Computed values

In3GaPAs3 in Pm | PET-OMAD-S (machine-learned potential) | cell volume per atom 26.1 Å^3/atom
Pb2SeTe in P3m1, #156 | MACE-MPA-0 (machine-learned potential) | cell volume per atom 41.4 Å^3/atom
InBNSb in P3m1, #156 | LDA | cell volume per atom 16.6 Å^3/atom
Li5SbO5 in C2/m, #12, uniaxial strain ε = +1.5% along [001] | PET-OMat-S (machine-learned potential) | cell volume per atom 10.1 Å^3/atom; vs measured: unstrained Li5SbO5 (C2/m): volume = 9.64 Å³/atom (diffraction)